Computed values

| formula | symmetry | system | method | bulk modulus [GPa] | experimental value |
|---|---|---|---|---|---|
| monoclinic ordered Sn0.25Ge0.25Si0.5O2 | C2 | - | SevenNet-0 (machine-learned potential) | 18 | - |
| orthorhombic Ga3Al3NP5 | Pmm2 | - | PET-OMAD-S (machine-learned potential) | 90 | - |
| monoclinic Pb2Si3C5 | Cm | - | PET-OMat-S (machine-learned potential) | 149 | - |
| Cs2K3CuO2Te | P-4m2 | - | MACE-MPA-0 (machine-learned potential) | 20 | - |
| α-Li2O | - | - | DFT (PBE) | 81 | bulk modulus 82 GPa (300 K, from elastic constants by inelastic neutron scattering) |
| trigonal SnPb3Ge4 | P3m1 | - | PET-MAD-S 1.6 (machine-learned potential) | 47 | - |
| vacancy-ordered double perovskite Rb2SnCl6 | Fm-3m | - | PBEsol+D3(BJ) | 19 | - |
| tetragonal ordered In0.5Ga0.5As | P-4m2 | cell parameters taken from InGaSb2 | DFT (PBEsol) | 17 | - |